Computed values

monoclinic SnGeTe<sub>2</sub> [Cm] by DFT-HSE06 => calculated least direct gap 0.68 eV
rhombohedral NaSb(BO<sub>3</sub>)<sub>2</sub> [R-3] by DFT-HSE06 => calculated least direct gap 5.98 eV, calculated band gap with spin-orbit coupling 5.66 eV
tetragonal LiGaSnSe<sub>4</sub> [I-4] by r2SCAN, static, by perturbation theory => powder-averaged static d 35.26 pm/V, largest static d for like polarisations 48.17 pm/V
AlB2-type TiB<sub>2</sub> [P6/mmm] by r2SCAN, at 300 K with vibrations => volume at 300 K with vibrations by r2SCAN 8.61 Å³ per atom; vs experiment: volume = 8.55 Å³/atom (diffraction)
Ag7Sn [Fm-3m] by DFT-r2SCAN => bulk modulus 96 GPa
trigonal InTiO<sub>3</sub> [P-31m] by a calculation of effective masses (r2SCAN on HSE06's structure, without spin-orbit coupling) => hole mass in the lightest direction 0.32 mₑ, hole mass in the heaviest direction 2.00 mₑ, holes' distance to the next band at their edge 1.09 eV, electrons' least distance to the next band, among the states near their edge 0.37 eV, holes' least distance to the next band, among the states near their edge 0.99 eV, distance from the electrons' edge to the other spin's 0.00 eV
brannerite-type ZnV<sub>2</sub>O<sub>6</sub> by r2SCAN, of the electrons alone => birefringence 0.314, refractive index 2.372
HfTaN2 [P63/mmc] by DFT (LDA) => depth of absorption at 30.4 nm by TDDFT 5.8 nm, depth of absorption at 58.4 nm by TDDFT 6.3 nm, reflectance at 30.4 nm by TDDFT 4.07 %, reflectance at 58.4 nm by TDDFT 17.9 %
monoclinic Sr<sub>3</sub>W<sub>2</sub>O<sub>9</sub> [C2/c] by DFT-r2SCAN => calculated least direct gap 3.31 eV
monoclinic NaHf<sub>2</sub>S<sub>4</sub> [P2/m] by r2SCAN+rVV10, from the Fermi surface => mean plasma frequency 3.26 eV
hexagonal CsPd<sub>4</sub>Bi<sub>5</sub> [P-6m2] by r2SCAN+rVV10 => spin polarisation of the current, negative for the minority spin 0.0 %, root-mean-square Fermi velocity 6.12 10⁵ m/s, lowest plasma frequency of any direction 1.37 eV, resistivity times mean free path 22.3 10⁻¹⁶ Ω m², resistivity times mean free path, along the best axis 15.6 10⁻¹⁶ Ω m², resistivity times mean free path, along the worst axis 149.7 10⁻¹⁶ Ω m²
Li2TlLuO4 [I-4m2] by DFT-r2SCAN => electronic permittivity 4.98, lowest optical vibration 41 cm⁻¹, highest vibration at Γ, with the longitudinal shift 622 cm⁻¹, frequency of Li in step with its own copies 268 cm⁻¹